Calculated properties

According to SevenNet-l3i5 (machine-learned potential), CrMo<sub>3</sub>N<sub>4</sub> (P-3m1, no. 164) has an E<sub>f</sub> of -0.46 eV/atom. According to rSCAN, Zr<sub>2</sub>HfN<sub>2</sub> (P2/m, no. 10) (remark: doubtful: it includes the strain energy of another functional's geometry) has an E<sub>f</sub> of -1.67 eV/atom. According to PBE, MoO<sub>3</sub> (molybdenum(VI) oxide) (P6/mmm, no. 191) has an E<sub>f</sub> of -1.85 eV/atom. In the lab, MoO3 (molybdite, Pnma) shows a formation enthalpy of -745.2 kJ/mol (298 K). According to SevenNet-0 (machine-learned potential), ordered Ga<sub>0.2</sub>Al<sub>0.8</sub>N (C2/m, no. 12) has an E<sub>f</sub> of -1.06 eV/atom. At the LDA level, Sn<sub>5</sub>MgO<sub>6</sub> (Pm, no. 6) (remark: doubtful: it includes the strain energy of another functional's geometry) shows an E<sub>f</sub> of -1.53 eV/atom. According to PBE+D3(BJ), 3R-tungsten disulfide has an E<sub>f</sub> of -0.95 eV/atom. Measurements on WS2 (P63/mmc) find a formation enthalpy of -259.4 kJ/mol (thermochemical tables). At the LDA level, Sn<sub>2</sub>Au (I4/mmm, no. 139) shows an E<sub>f</sub> of -0.09 eV/atom. In experiments on Sn2Au (ε, Pbca), the formation enthalpy is -42.43 kJ/mol (273 K). According to vdW-DF-cx, Na3BP2 (P21/c) has an E<sub>f</sub> of -0.33 eV/atom. At the rev-vdW-DF2 level, a sheet of Ge2NCl (Pmn21) (1 layer) shows an E<sub>f</sub> of -0.22 eV/atom. At the PET-OMAD-S (machine-learned potential) level, La<sub>3</sub>Ca<sub>5</sub>Sr<sub>6</sub> (Pm, no. 6) shows an E<sub>f</sub> of 0.13 eV/atom. According to revTPSS, Sc2InAl2N5 (R-3m) (remark: doubtful: it includes the strain energy of another functional's geometry) has an E<sub>f</sub> of -1.16 eV/atom. According to LAK, Sc<sub>6</sub>YN<sub>7</sub> (C2/m, no. 12) (remark: doubtful: it includes the strain energy of another functional's geometry) has an E<sub>f</sub> of -2.04 eV/atom. At the r²SCAN+rVV10 level, MnPS<sub>3</sub> (manganese phosphorus trisulfide) (C2/m, no. 12) (remark: not the ground state) shows an E<sub>f</sub> of -0.73 eV/atom. According to MACE-MPA-0 (machine-learned potential), AlScIn<sub>2</sub>O<sub>6</sub> (R3, no. 146) has an E<sub>f</sub> of -2.52 eV/atom. At the AM05 level, ordered Sn<sub>0.2</sub>Ge<sub>0.1</sub>Si<sub>0.7</sub> (Cm, no. 8) (remark: doubtful: it includes the strain energy of another functional's geometry) shows an E<sub>f</sub> of 0.09 eV/atom. According to PET-OMat-S (machine-learned potential), NiPtCo (P2/m, no. 10) has an E<sub>f</sub> of -0.07 eV/atom. According to PBEsol, AlInCs<sub>2</sub>BrCl<sub>5</sub> (I4mm, no. 107) has an E<sub>f</sub> of -1.64 eV/atom. According to PBE, CaMoO<sub>4</sub> (calcium molybdate) (I4<sub>1</sub>/amd, no. 141) has an E<sub>f</sub> of -2.57 eV/atom. As measured, CaMoO4 (I41/a) has a formation enthalpy of -1545 kJ/mol (298.15 K, solution calorimetry and solubility). At the SCAN level, ZrBr<sub>4</sub> (zirconium tetrabromide) (P2/c, no. 13) (remark: doubtful: it includes the strain energy of another functional's geometry) shows an E<sub>f</sub> of -1.74 eV/atom. Experiment gives ZrBr4 (cubic, Pa-3) a formation enthalpy of -759.8 kJ/mol (298 K). According to PBEsol, Sr2ZrTiO6 (P4mm) (remark: doubtful: it includes the strain energy of another functional's geometry) has an E<sub>f</sub> of -3.30 eV/atom. According to LDA, β-gallium(II) sulfide has an E<sub>f</sub> of -0.73 eV/atom. When it is measured, the formation enthalpy is -194.1 kJ/mol (298 K). At the PBE level, NbTa<sub>5</sub>O<sub>15</sub> (P1, no. 1) (remark: doubtful: it includes the strain energy of another functional's geometry) shows an E<sub>f</sub> of -2.82 eV/atom. According to r2SCAN, a sheet of TiZrNTe2 (R3m) (1 layer) (remark: doubtful: it includes the strain energy of another functional's geometry) has an E<sub>f</sub> of -1.12 eV/atom. According to PBE, AlGaSc<sub>2</sub>In<sub>2</sub>N<sub>6</sub> (Cm, no. 8) has an E<sub>f</sub> of -0.79 eV/atom. According to PBE, SnSiO4 (Pmn21) (remark: doubtful: it includes the strain energy of another functional's geometry) has an E<sub>f</sub> of -1.92 eV/atom. According to RPBE, TaNb2CN2 (Immm) (remark: doubtful: it includes the strain energy of another functional's geometry) has an E<sub>f</sub> of -0.89 eV/atom. According to SevenNet-l3i5 (machine-learned potential), SnS2 (Fd-3m) has an E<sub>f</sub> of -0.37 eV/atom. Measurements on SnS2 (P-3m1) find a formation enthalpy of -40 kcal/mol, or -0.578 eV/atom (298 K). According to PET-OMat-S (machine-learned potential), HfZrN2 (P-6m2) has an E<sub>f</sub> of -1.77 eV/atom. According to PBE, CdSiAs<sub>2</sub> (cadmium silicon arsenide) (R3m, no. 160) (remark: doubtful: it includes the strain energy of another functional's geometry) has an E<sub>f</sub> of 0.04 eV/atom. In the lab, CdSiAs2 (I-42d) shows a formation enthalpy of -0.193 eV/atom. According to LAK, ordered AlP<sub>0.5</sub>Sb<sub>0.5</sub> (R3m, no. 160) (remark: doubtful: it includes the strain energy of another functional's geometry) has an E<sub>f</sub> of -0.39 eV/atom. At the PET-MAD-S 1.6 (machine-learned potential) level, Pb2SSe (R-3m) shows an E<sub>f</sub> of -0.69 eV/atom. According to LDA, Hg<sub>2</sub>Mg<sub>2</sub>STe<sub>3</sub> (Pmm2, no. 25) has an E<sub>f</sub> of -0.57 eV/atom.